Computed values

Crystal, Symmetry, System, observed, Functional, Volume per atom [Å^3/atom]
tetragonal Na4SSe, P4/mmm, "biaxial ε_∥ = -2%, (001) plane", -, r²SCAN+D3(BJ), 23
tetragonal SnTiBa2O6, P4/mmm, -, -, DFT (PBE), 14
orthorhombic NbGaPb2O6, Amm2, -, -, DFT (PBE), 13
hexagonal ZrSiO4, P-6m2, -, ZrSiO4 (I41/amd): volume 10.94 Å³/atom (diffraction), DFT (PBEsol), 23